Calculated properties

formula & space group & case & method & E$_{form}$ [eV/atom] & experiment \\
\hline
manganese dioxide (MnO$_{2}$) & R-3m & - & r²SCAN+U & -1.78 & MnO2 (TiO2 type): formation enthalpy = -520 kJ/mol \\
silver indium telluride (AgInTe$_{2}$) & Cmmm & - & r²SCAN+rVV10 & -0.27 & AgInTe2 (I-42d): formation enthalpy = -123 kJ/mol \\
CsLuMnS3 & Cmcm & - & DFT-r2SCAN & -1.79 & - \\
Lu$_{3}$O$_{3}$N & Cmcm & - & r²SCAN+rVV10 & -3.31 & - \\
Th$_{5}$Si$_{2}$C & C2/c & - & DFT-r2SCAN & -0.45 & - \\
BeAl2Se4 & I-4 & - & DFT-PBE & -0.83 & - \\
Ga$_{2}$Eu & P6$_{3}$/mmc & - & DFT-PBE & -0.58 & - \\
PtBa & Fm-3m & spin-restricted & r²SCAN+rVV10 & -0.69 & - \\
MgK$_{2}$P$_{2}$ & P-42$_{1}$m & - & r²SCAN+rVV10 & -0.51 & - \\
CuNiO2 & I41/amd & - & r²SCAN+U & -0.94 & - \\
gamma-titanium monohydride & P4$_{2}$/mmc & - & DFT-r2SCAN & -0.42 & - \\
SnBiI$_{2}$ & R-3m & - & r²SCAN+rVV10 & -0.38 & - \\
NbHg$_{3}$F$_{6}$ & P-31m & - & r²SCAN+rVV10 & -2.34 & - \\
Cs$_{3}$(OH)$_{3}$·2H$_{2}$O & Amm2 & - & r²SCAN+rVV10 & -1.36 & - \\
BiNiMg & Pnma & - & DFT-r2SCAN & -0.10 & - \\
ThSrN$_{2}$ & R-3m & - & r²SCAN+rVV10 & -1.59 & - \\
Ruddlesden-Popper strontium orthotitanate & - & - & DFT-r2SCAN & -3.35 & formation enthalpy = -2309.2 kJ/mol (298 K) \\
Ir2TiGa & I4/mmm & - & DFT-r2SCAN & -0.78 & - \\
Au$_{2}$Gd & Pnma & - & DFT-r2SCAN & -0.78 & - \\
W2OsBe3 & P63/mmc & - & DFT-r2SCAN & -0.17 & - \\
Sn$_{3}$Ir$_{5}$Sr$_{4}$ & Amm2 & spin-restricted & DFT-r2SCAN & -0.40 & - \\
Be$_{2}$NaRbF$_{6}$ & C2/c & - & DFT-PBEsol & -3.10 & - \\
LaLuF6 & C2 & - & DFT-r2SCAN & -4.40 & - \\
ZnPrLi$_{4}$Sb$_{3}$ & R3m & - & r²SCAN+rVV10 & -0.78 & - \\
BiTlK$_{2}$Cl$_{6}$ & P2$_{1}$ & - & r²SCAN+rVV10 & -1.68 & - \\
LiI & P3m1 & - & DFT-HSE06 & -1.27 & LiI (Fm-3m): formation enthalpy = -64.8 kcal/mol (single crystal, 298 K) \\
IrB & I41md & - & DFT-PBE & -0.20 & - \\
VLaSb$_{3}$ & Pbcm & - & DFT-r2SCAN & -0.73 & - \\
AuSr$_{2}$O$_{2}$I & R-3m & - & r²SCAN+rVV10 & -2.10 & - \\
Mn$_{5}$LiGe$_{2}$ & I-42d & - & DFT-r2SCAN & -0.16 & - \\
cubic MoBaO$_{3}$ & - & - & DFT-PBE & -2.38 & formation enthalpy = -2.546 eV/atom (cubic perovskite, powder, 298.15 K, oxygen bomb calorimetry) \\
sylvanite (AuAgTe$_{4}$) & - & - & vdW-DF3-opt2 & -0.06 & - \\